When the (1 0 0) surface plane of Fe5Co3 (No. 139) (4.0 Å slab) is calculated with HSE06, the calculated E_gap is 0.00 eV.

We ran mBEEF on Ti2CrRh2CoAl2 (No. 115) (remark: doubtful: the average over energy may be far from the value at the Fermi level itself, and can even change the other way) and found that its spin polarization near the Fermi level is -28.88 %.

When a Si_Te center in Cu2ZnGeTe4 (No. 82) (1/16 substitution) is calculated with r2SCAN, the calculated energy separation between the highest filled and lowest empty states is 0.000 eV.

When TlAlF4 (thallium tetrafluoroaluminate) (No. 15) is calculated with r2SCAN, the lattice parameter along the a axis is 13.59 Å, the unit-cell edge length b is 5.070 Å and the unit cell dimension c is 5.096 Å. Experimentally, TlAlF4 (C2/c) has b = 5.074 Å (neutron powder diffraction, on the paper's own axes).

We ran PBEsol on the (1 1 0) surface plane of CrRu5Al4 (No. 123) (6.3 Å slab) and found that its work function Φ is 4.86 eV.

We ran HSE06 on the (1 1 0) surface plane of HfAuCuIn (No. 216) (6.9 Å slab) (remark: doubtful: it includes the strain energy of another functional's geometry) and found that its γ_surf is 1.35 J m⁻².

We ran HSE12 on the (11-20) surface of Ti4BiN2S (P-6m2) (8.0 Å film) and found that its DOS within ~0.2 eV of EF is 0.330 states/eV per atom.

When the (110) surface of TaNbWMo (P4mm) (6.8 Å film) is calculated with LDA, the work function Φ is 4.93 eV.

We ran PBEsol on a (100) film of V2MoAu (about 9 Å thick (on the ordered crystal's own axes)) (remark: doubtful: the cells may be in different spin or electronic states, so their differences needn't come from the stated change) and found that its mean NN distance is 2.537 Å and its thickness between the outermost atoms is 8.026 Å.

When a two-dimensional crystal of NaAlP2Se6 (No. 5) (1 layer thick) is calculated with r2SCAN+rVV10, the formation enthalpy is -0.54 eV per atom.

When a neutral Sn vacancy in Sr3PtIn3Sn2 (P31m) (27-atom cell, from the pure elements) is calculated with PET-OMat-S (machine-learned potential), the E_f is 0.94 eV.

We ran r2SCAN on a neutral Se vacancy in MgZn2SSe2 (I-4m2) (54-atom cell, from the pure elements) and found that its E_f is 4.19 eV.

When Li2MgZrSeS3 (Pm) is calculated with PBEsol (remark: doubtful), the total (electronic + ionic) dielectric constant is 36.3.

When the (11-20) surface plane of Ba2AgAuAs2 (No. 187) (4.5 Å slab) is calculated with HSE06, the conduction band minimum below the vacuum level is 2.31 eV.

We ran r2SCAN-L on substitutional Bi on the Ir site in Ir2Sc2O7 (Fd-3m, no. 227) (1 in 8) and found that its DOS within ~0.4 eV of EF is 0.390 states/eV per atom.

We ran rev-vdW-DF2 on an Au_Ni center in Co5NiS8 (No. 216) (1/4 substitution) and found that its DOS within ~0.4 eV of EF is 0.638 states/eV per atom.

We ran SG4 on a V_Hf^{0} center (site 1 of 2) in ScHf2ZrN4 (No. 10) (32-atom cell, μi = μi(pure element)) (remark: doubtful: it includes the strain energy of another functional's geometry) and found that its E_f is 3.87 eV.

We ran PBEsol on a P_S center in ordered KLiS0.5Se0.5 (No. 99) (1/4 substitution) and found that its energy of substitution is 3.30 eV.

When a Pd_Ru center (site 3 of 3) in Ca2Ru3CoB4 (No. 115) (1/12 substitution) is calculated with HSE06 (remark: doubtful: it includes the strain energy of another functional's geometry), the energy of substitution is -0.19 eV.

We ran r2SCAN on a Sn_Pb center (8-fold site) in Th5Pb4 (No. 193) (1/16 substitution) and found that its DOS within ~0.4 eV of EF is 0.777 states/eV per atom.

We ran PBEsol on La3AgN (No. 63) and found that its DOS within ~0.4 eV of EF is 0.936 states/eV per atom.

We ran WC on a Pb_Ge center in Cu2GeTe3 (copper germanium telluride) (No. 9) (1/6 substitution) and found that its DOS within ~0.4 eV of EF is 0.303 states/eV per atom.

When an In_i^{0} center in Sr2Ag3InGa4 (No. 115) (30-atom supercell) is calculated with HSE06, the DOS within ~0.4 eV of EF is 0.335 states/eV per atom.

When L12 TiPd3 is calculated with vdW-DF3-opt1, the DOS within ~0.4 eV of EF is 0.904 states/eV per atom.